## SnIr (P-3m1, No. 164), Lu_Sn defect, 1 out of 18
r²SCAN results
a-axis length: 3.993 Å
c-axis lattice parameter: 5.650 Å
mean dopant–neighbour distance over the 6 closest atoms: 2.823 Å
ΔV/V (per-atom volumes): 0.475 %

## Ba2HgAsSb (P21/m)
HSE12s results
theoretical lowest direct bandgap: 0.754 eV

## ordered ZrS1.25Se0.25Te0.5 (Pm, No. 6)
r²SCAN+D3(BJ) results
a-axis length: 9.056 Å
b lattice parameter: 3.764 Å
c-axis lattice parameter: 9.077 Å
volumetric mass density: 4.615 g/cm³
nearest-neighbor distance averaged over all atoms: 2.610 Å
∠(a, c) of the conventional cell: 91.89 °

## NiPt2Co (R-3m, No. 166)
vdW-DF-cx results
DOS within ~0.2 eV of EF: 1.175 states/eV per atom
average band velocity magnitude at EF: 3.457 10⁵ m/s
spin polarization near the Fermi level: -63.54 %
largest local magnetic moment (spin contribution): 1.885 μB

## Al3IrLa, (100)-oriented film, approximately 9 Å thick, with Ga on the outermost Al sites
GGA-PBEsol results
nearest-neighbor distance averaged over all atoms: 2.580 Å
geometric thickness (center to center of the outermost atoms): 6.724 Å
distance from a substituent to the closest unsubstituted atom of the slab: 2.462 Å

## AuRhMg2 (Fm-3m, No. 225), Cu_Rh defect, 1 out of 8
GGA-PBEsol results
DOS within ~0.4 eV of EF: 0.400 states/eV per atom

## (0 1 0)-oriented CoTa5 surface (Cmmm, No. 65), film thickness 6.6 Å
r²SCAN results
work function: 4.7 eV

## ZrCuGa (Pnma), (010) surface, 4.1 Å film
r²SCAN results
nearest-neighbor distance averaged over all atoms: 2.626 Å
vertical distance between the film's topmost and bottommost nuclei: 2.504 Å
shortest interatomic distance: 2.622 Å

## Ir2TaTi5 (P-4m2, No. 115)
HSE results
DOS within ~0.4 eV of EF: 0.783 states/eV per atom

## Sn2Pd9Hf (P4/mmm, No. 123)
r²SCAN results
DOS within ~0.4 eV of EF: 0.227 states/eV per atom

## Co2CaP2, (100)-oriented film, approximately 8 Å thick, indexed in the unit cell of the ordered structure
mBEEF results
DOS within ~0.2 eV of EF: 0.753 states/eV per atom

## c-Zr3N4, V_N^× defect, Zr-rich environment, 28 atoms per supercell
rSCAN results
remark: doubtful: it includes the strain energy of another functional's geometry
formation energy: 0.1 eV

## MgYRh (P-62m), (10-10) surface, 18.8 Å film
optB88-vdW results
remark: doubtful: it includes the strain energy of another functional's geometry
surface energy per unit area: 1.3 J/m²

## MgMo2Si2 (P4/mbm), neutral O interstitial, 30-atom cell
DFT-LDA results
DOS within ~0.4 eV of EF: 0.334 states/eV per atom

## CoFe8 (I4/mmm, No. 139)
r²SCAN results
formation energy per atom: -0.1 eV/atom

## ZrY3O (Pm-3m, No. 221), Y_i^× defect, vs. pure elements, 40 atoms/cell
r²SCAN results
formation energy: 3.9 eV

## L12 Pd3Y (Pm-3m, No. 221), V_Y^× defect, Pd-rich environment, 32 atoms per supercell
GGA-PBEsol results
remark: doubtful
formation energy: 2.4 eV

## CrPdAg2 (P4/mmm)
r²SCAN results
DOS within ~0.4 eV of EF: 0.464 states/eV per atom
spin polarization near the Fermi level: 60.73 %
isotropic shear modulus μ (Hill approximation): 43.46 GPa
Hill-averaged Young's modulus: 116.2 GPa
stiffness matrix element C11: 149.6 GPa
stiffness matrix element C12: 107.0 GPa

## tetragonal NbYO4, Bi_Nb defect, with 25% bismuth
HSE results
remark: doubtful: the cells may differ in a second way, such as a distortion that only some of them made, so their differences needn't come from the stated change
c-axis lattice parameter: 11.02 Å
mean dopant–neighbour distance over the 4 closest atoms: 1.999 Å
ΔV/V (per-atom volumes): 1.192 %

## Pt6CrY (P4/mmm, No. 123), V_Pt^× defect (next to 4 Cr and 8 Pt), 32-atom host supercell
GGA-PBEsol results
DOS within ~0.4 eV of EF: 0.909 states/eV per atom
spin polarization near the Fermi level: 45.30 %
largest local magnetic moment (spin contribution): 2.462 μB

## RbMgBi (P4/nmm), (100) surface, 7.4 Å film
DFT-LDA results
IP: 3.6 eV

## AuSb2F12 (P-1, No. 2), V_F^× defect (site 6 of 6), vs. pure elements, 30 atoms/cell
SevenNet-0 (machine-learned potential) results
remark: doubtful: it includes the strain energy of another functional's geometry
formation energy: 2.3 eV

## ZrMn6GaGe5 (P-6m2), Si substituting for Ge (site 4 of 4), 1 in 15
DFT-LDA results
remark: doubtful: it includes the strain energy of another functional's geometry
substitution energy: -0.2 eV

## CdGa2HfO6 (P-3m1), (10-10) surface, 11.9 Å film
r²SCAN results
electron affinity: 4.0 eV

## (0 0 1)-oriented BiF2Cl surface (Cmcm, No. 63), film thickness 10.8 Å
vdW-DF3-opt1 results
electron affinity: 4.8 eV

## (11-20)-oriented Hf2CSb surface (R-3m, No. 166), film thickness 8.5 Å
SOGGA results
DOS within ~0.2 eV of EF: 0.514 states/eV per atom

## (10-10)-oriented GaRu3Ti2 surface (P-3m1, No. 164), film thickness 3.7 Å
r²SCAN results
remark: doubtful
DOS within ~0.2 eV of EF: 1.060 states/eV per atom

## Tl2ScRbI6 (R3, No. 146), Sc_Tl^× defect (site 2 of 2), vs. pure elements, 30 atoms/cell
GGA-PBEsol results
formation energy: 0.1 eV

## MgV2O4 (I41/amd)
optB88-vdW results
remark: not the ground state
DOS within ~0.4 eV of EF: 0.636 states/eV per atom
spin polarization near the Fermi level: 77.55 %
largest local magnetic moment (spin contribution): 1.750 μB
experiment: ordered moment 0.7 μB (for V, neutron diffraction)

## AgLiCs2Br3Cl (P4mm, No. 99)
MACE-MPA-0 (machine-learned potential) results
remark: doubtful: the cell and its end members may not have kept one structure
excess enthalpy over a mechanical mixture of P4mm Cs2LiAgBr4 and P4mm Cs2LiAgCl4: -2.917 meV per atom

## GeAsSe, Si_As defect in a sheet, 1 out of 12
DFT-LDA results
remark: doubtful
total spin moment per cell: 0.008 μB
largest local magnetic moment (spin contribution): 0.001 μB

## (1 0 0)-oriented Ga3NiLa surface (I-4m2, No. 119), film thickness 8.4 Å
r²SCAN results
nearest-neighbor distance averaged over all atoms: 2.545 Å
vertical distance between the film's topmost and bottommost nuclei: 7.209 Å
shortest interatomic distance: 2.379 Å